First-principles data

When rock-salt LiH (-1% biaxial strain in the (111) plane) is calculated with GW (G0W0@PBE), the theoretical minimum direct energy gap is 4.812 eV.
When Y2Al5BN8 in P3m1 (at 9 GPa) is calculated with DFT-HSE06, the theoretical minimum direct energy gap is 3.510 eV.
We ran DFT-PBE on Mg2SSe in R3m and found that its theoretical minimum direct energy gap is 2.743 eV.
When MgCd4O5 in Cm (at 10 GPa) is calculated with HSE06@PBE, the theoretical minimum direct energy gap is 1.463 eV.
When Ga2AlSb3 in Imm2 (at 3 GPa) is calculated with PBE0@PBE, the theoretical minimum direct energy gap is 1.861 eV.
When MoO3 in Pna21 (+0.75% shear strain between [001] and [010]) is calculated with DFT-r2SCAN, the theoretical minimum direct energy gap is 1.911 eV. In the lab, MoO3 (orthorhombic alpha-MoO3, Pnma) shows a smallest direct gap of 3.2 eV (nanostructure, diffuse reflectance spectroscopy).
When Sc2AlN3 in C2/c is calculated with LAK, the theoretical minimum direct energy gap is 2.243 eV.
We ran DFT-HSE06 on ZrCl4 in P2/c (at 6 GPa) and found that its theoretical minimum direct energy gap is 4.257 eV.
We ran DFT-PBE on Y2GaAl3N6 in Cm and found that its theoretical minimum direct energy gap is 2.269 eV.
When Pb3ZrTi2O9 in P4mm is calculated with DFT-PBE, the theoretical minimum direct energy gap is 2.042 eV.
When CuAu-ordered Ga2AsSb in P-4m2 (-1.2% biaxial strain in the (001) plane) is calculated with PBE0, the theoretical minimum direct energy gap is 1.159 eV. Measurements on unstrained GaAs0.5Sb0.5 (alloy, F-43m) find a band gap of 0.81 eV.
When MoSTe in R3m is calculated with HSE06@PBE, the theoretical minimum direct energy gap is 2.083 eV.
When ZrSiC2 in P63mc (-3% biaxial strain in the (10-10) plane, other dimensions held) is calculated with HSE06@PBE (remark: doubtful: the k-points may have missed a band edge, or a crossing of bands), the theoretical minimum direct energy gap is 1.331 eV.
We ran PBE0@PBE on SnGeN2 in Ima2 (+1% biaxial strain in the (001) plane) and found that its theoretical minimum direct energy gap is 2.863 eV.
When BaSr2Zr3O9 in P-3m1 (on the lattice of BaSr2Ti3O9) is calculated with DFT (LDA), the theoretical minimum direct energy gap is 3.410 eV.
When an atomically thin sheet of As4Se3S3 is calculated with DFT-PBEsol, the theoretical minimum direct energy gap is 1.876 eV.
We ran HSE06@PBE on GaAs (+1.5% biaxial strain in the (001) plane) and found that its theoretical minimum direct energy gap is 0.975 eV. When unstrained GaAs (zincblende, F-43m) is measured, the band gap is 1.4 eV.
When PbGe2SiO8 in P2 is calculated with HSE06@PBE, the theoretical minimum direct energy gap is 2.446 eV.
When MgGa2SiO6 in P-6m2 is calculated with HSE03, the theoretical minimum direct energy gap is 1.774 eV.
We ran HSE03 on AlAsO4 in P3121 (+1% biaxial strain in the (0001) plane) and found that its theoretical minimum direct energy gap is 5.458 eV.
When an atomically thin sheet of Bi2S3 is calculated with HSE06@PBE, the theoretical minimum direct energy gap is 2.055 eV.
We ran DFT-PBE on SnGeSi4 in P3m1 and found that its theoretical minimum direct energy gap is 0.263 eV.
We ran r2SCAN0 on Cu2ScGaO4 in P-3m1 and found that its theoretical minimum direct energy gap is 4.450 eV.
We ran HSE06@PBE on MgZn2O3 in Cm (+2% biaxial strain in the (010) plane) and found that its theoretical minimum direct energy gap is 2.991 eV. In the lab, MgZn2O3 (alloy, P63mc) shows a band gap of 3.99 eV (film, optical transmission).
We ran HSE06@PBE on Ga7AlAs8 in P-4m2 and found that its theoretical minimum direct energy gap is 1.399 eV.
We ran r2SCAN+rVV10 on SnGeSSe in Pmn21 and found that its theoretical minimum direct energy gap is 1.281 eV.
We ran HSE06@PBE on AlTaO4 in C2/m (-0.75% uniaxial strain along [010]) and found that its theoretical minimum direct energy gap is 6.368 eV.
We ran r2SCAN0+SOC on Cd2SeTe in R3m and found that its theoretical minimum direct energy gap is 1.582 eV.
We ran HSE06+D3(BJ)-ATM on Y6InAlN8 in C2/m and found that its theoretical minimum direct energy gap is 1.795 eV.
We ran DFT-r2SCAN on cubic CsPbF3 in Pm-3m and found that its theoretical minimum direct energy gap is 3.112 eV.
When SnSiO4 in Pmma (at 3 GPa) is calculated with HSE06@PBE, the theoretical minimum direct energy gap is 4.420 eV.
When an atomically thin sheet of SnSSe is calculated with rSCAN, the theoretical minimum direct energy gap is 1.747 eV.